{"formula": "BiSb3Te6", "case": "atomically thin sheet", "xc": "LDA", "remark": "doubtful", "hole effective mass (harmonic mean over directions) [mₑ]": 0.472}
{"formula": "Co2PtPd", "sg": "#47", "case": "(001)-plane biaxial strain: +1.5%, cell clamped out of plane", "xc": "LDA", "net magnetization [μB/atom]": 1.08}
{"formula": "Y3LuO6", "sg": "#146", "xc": "MACE-MPA-0 (machine-learned potential)", "K_0 [GPa]": 140}
{"formula": "TaHf4C2N3", "sg": "R-3m", "case": "+2.4% biaxial strain in the (0001) plane", "xc": "TPSS", "electronic DOS in a window of about ±0.2 eV centered on the Fermi energy [states/eV per atom]": 0.283}
{"formula": "Ta2O5", "sg": "#59", "xc": "SevenNet-0 (machine-learned potential)", "atomic volume [A^3/atom]": 14.2, "observed": "Ta2O5 (Pmmm): volume = 12.73 Å³/atom (diffraction)"}
{"formula": "WMoS4", "sg": "Pm", "xc": "PBE+D3(BJ)", "D_calc [g/cm3]": 6.417, "average nearest-neighbor distance [Å]": 2.409, "a-axis lattice constant [Å]": 5.686, "unit-cell parameter b [Å]": 3.187, "unit-cell parameter c [Å]": 11.65, "angle β between the conventional lattice vectors a and c [deg]": 90.01}
{"formula": "MnNiCoPd", "sg": "#99", "xc": "PBEsol", "net magnetization [μB/atom]": 1.61}
{"formula": "B6N5As", "sg": "#8", "xc": "PBEsol", "isotropic shear modulus μ (Hill approximation) [GPa]": 263.3, "isotropic Young's modulus in the Voigt–Reuss–Hill (VRH) scheme [GPa]": 609.1, "Poisson's ratio (Voigt–Reuss–Hill average)": 0.157, "calculated Vickers hardness (empirical relation) [GPa]": 39.76, "isotropic aggregate V_P [km/s]": 12.51}
{"formula": "ZrS2", "case": "atomically thin sheet, uniaxial strain of +1.5% parallel to the shortest primitive vector, no Poisson relaxation", "xc": "PBE", "remark": "without LO-TO splitting", "ω_max(Γ) [1/cm]": 328}
{"formula": "La3Ti2N3O4", "sg": "I-4m2", "xc": "PBEsol", "atomic volume [A^3/atom]": 13.0}
{"formula": "TiMoN", "sg": "#119", "case": "biaxial ε_∥ = -1.6%, (001) plane", "xc": "r2SCAN", "atomic volume [A^3/atom]": 11.7}
{"formula": "CoNi3Si4", "sg": "#146", "xc": "PET-MAD-S 1.6 (machine-learned potential)", "atomic volume [A^3/atom]": 10.9}
{"formula": "PtGe", "sg": "F-43m", "xc": "PBE", "E_f [eV per atom]": -0.19, "observed": "PtGe (Pnma): formation enthalpy = -91 kJ/mol (by direct synthesis calorimetry)"}
{"formula": "TaSe2", "case": "atomically thin sheet, uniaxially strained in-plane by +2%, normal to a shortest lattice vector", "xc": "PBEsol", "electronic DOS in a window of about ±0.2 eV centered on the Fermi energy [states/eV per atom]": 0.790, "strain energy E_s [meV atom⁻¹]": 3.502, "2D uniaxial stress σ (positive in tension) [N/m]": 1.767}
{"formula": "TlCl", "sg": "#221", "xc": "r2SCAN", "calculated energy band gap [eV]": 2.51, "observed": "band gap = 3.2 eV (cubic)"}
{"formula": "IrMoO5", "sg": "#38", "case": "biaxial ε_∥ = +1.6%, (001) plane", "xc": "PBEsol", "atomic volume [A^3/atom]": 13.3}
{"formula": "ordered W0.5Mo0.5N", "sg": "#156", "xc": "PBE", "density of states at the Fermi energy [states/eV per atom]": 0.334}
{"formula": "BiAs3Se2Te4", "case": "sheet, on the lattice of BiSb3Se2Te4", "xc": "HSE06", "remark": "doubtful", "VBM depth below vacuum [eV]": 5.70}
{"formula": "NaCrO2", "sg": "#12", "case": "pressurized to 8 GPa", "xc": "revTPSS", "maximum site-projected spin moment [Bohr magnetons]": 2.691}
{"formula": "WS2", "sg": "#194", "case": "-1.5% uniaxial strain parallel to [1-100]", "xc": "GFN1-xTB (tight binding)", "remark": "doubtful", "electron band mass [mₑ]": 0.82}
{"formula": "Co5Ag2Cu", "sg": "#156", "case": "biaxial ε_∥ = -0.75%, (0001) plane", "xc": "EAM (force field)", "strain energy E_s [meV atom⁻¹]": 1.194, "mean in-plane stress σ_∥ (positive = tensile) [GPa]": -2.007}
{"formula": "Li2AgH3", "sg": "#12", "xc": "PBE", "E_f [eV per atom]": -0.16}
{"formula": "ordered GeS0.5Se0.5", "sg": "#31", "case": "(010)-plane biaxial strain: +1.6%, cell clamped out of plane", "xc": "rev-vdW-DF2", "remark": "doubtful", "electron band mass [mₑ]": 0.30}
{"formula": "ordered Hf0.5Ti0.5O2", "sg": "#11", "case": "pressurized to 1.5 GPa", "xc": "GLLB-SC", "remark": "doubtful", "electron band mass [mₑ]": 3.52}